Crystal; Symmetry; System; Theory; Remark; Result; observed
CoRu₃Ni₂Si₃; I-4m2, No. 119; -; GGA-PBEsol; -; "density of states within about 0.2 eV of the Fermi level 1.088 states/eV per atom; spin polarisation near the Fermi level -17.80 %; largest spin moment on one atom 0.862 μB"; -
Cs₂SnGeI₆; P4/m, No. 83; -2% uniaxial strain along [100]; GGA-PBEsol; -; "energy relative to the unstrained cell 1.008 meV/atom; uniaxial stress, positive in tension -0.362 GPa"; -
In4Al3P3As4; R3m; +1% biaxial strain in the (0001) plane, other dimensions held; GFN1-xTB (tight binding); -; "energy relative to the unstrained cell 2.097 meV/atom; mean in-plane stress, positive in tension 1.342 GPa"; -
defect chalcopyrite cadmium aluminum sulfide; -; at 2 GPa; GGA-PBEsol; -; change in volume -4.383 %; -
TiIrO4; Cmmm; -; GGA-PBEsol; -; volume 10.5 Å³/atom; -
KI; Fm-3m; -; GGA-PBE; without LO-TO splitting; top optical phonon 88 cm-1; KI (Fm-3m): highest zone-centre phonon 101 cm⁻¹ (film, far-infrared transmission)
Fe6Co5Pt; Pmmm; -; SevenNet-l3i5 (machine-learned potential); doubtful: it relaxed to a cell whose proportions differ from the given one's by over 8%; "shear modulus (Hill average) 46.27 GPa; Young's modulus (Hill average) 124.4 GPa; Poisson's ratio (Hill average) 0.344; longitudinal speed of sound in a polycrystal 4.439 km/s; transverse speed of sound in a polycrystal 2.163 km/s; elastic Debye temperature 320.2 K"; -
NaLaZr2O6; Amm2; -; revPBE; doubtful: it includes the strain energy of another functional's geometry; energy of formation -3.02 eV/atom; -
WSeTe; P63mc; -1.5% biaxial strain in the (0001) plane; PBE+D3(BJ); -; strain normal to the (0001) plane 0.626 %; -
AgInOSe; Pmm2, No. 25; -; PBE+D3(BJ); -; energy of formation -0.16 eV/atom; -
W4Se5Te3; P3m1; -0.75% biaxial strain in the (0001) plane; PBE+D3(BJ); -; "energy relative to the unstrained cell 1.625 meV/atom; mean in-plane stress, positive in tension -1.574 GPa"; -
Li₄MnNi₃O₈; R-3m, No. 166; -; r²SCAN; -; net moment 0.44 μB/atom; -